Calculated properties

compound, symmetry, case, theory, remark, energy of formation [eV/atom], experiment
NbTaScYO8, C2, -, LAK, doubtful: it includes the strain energy of another functional's geometry, -3.48, -
hexagonal GaTe, P63/mmc, "sheet, 1 layer", PET-OMAD-S (machine-learned potential), doubtful: it includes the strain energy of another functional's geometry, -0.30, -
NiSi, Pmmn, -, PW91, doubtful: it includes the strain energy of another functional's geometry, -0.42, NiSi (Pnma): formation enthalpy -86.3 kJ/mol
GeHf4SnN8, Pm, -, PET-OMat-S+D3(BJ) (machine-learned potential), -, -1.07, -
AlGaSc2N4, I-4, -, GGA-PBE, doubtful: it includes the strain energy of another functional's geometry, -1.21, -
SnS2, Fd-3m, -, PW91, doubtful: it includes the strain energy of another functional's geometry, -0.39, SnS2 (P-3m1): formation enthalpy -167 kJ/mol (298 K)
NbLiS3, R3c, -, GGA-PBE, -, -0.93, -
SrAg2, Imma, -, GGA-PBEsol, -, -0.27, -